DFT results

formula  space group  functional  volume [Å³ per atom]  measured
IrPtZn6  Fmmm  DFT-r2SCAN  14.0  -
NaAg2PuBr6  #148  r²SCAN+rVV10  29.2  -
HfIr2  #141  DFT-r2SCAN  16.0  -
NaCrSeS  R3m  DFT-r2SCAN  19.2  -
HgGaSBr  P3m1  r²SCAN+rVV10  26.6  -
CsLaSnSe3  #11  r²SCAN+rVV10  36.9  -
Cm(CO3)F  #189  DFT-r2SCAN  11.8  -
CuAg6Au12  #148  DFT-r2SCAN  17.1  -
Mg5PdZn4  #123  DFT-r2SCAN  17.0  -
TiIrO4  #7  DFT-r2SCAN  10.6  -
RaHgF5  #71  DFT-r2SCAN  22.0  -
Cs2LiIrH6  #164  DFT-r2SCAN  16.8  -
Cs3Cu2Cl7  Ccce  r²SCAN+U+rVV10  28.4  -
FePt  #8  DFT-r2SCAN  14.0  FePt (P4/mmm): volume = 13.80 Å³/atom (diffraction)
Cs2RbCu2Br6  #2  r²SCAN+U+rVV10  36.0  -
Rb2NiCl5  #107  r²SCAN+U+rVV10  28.4  -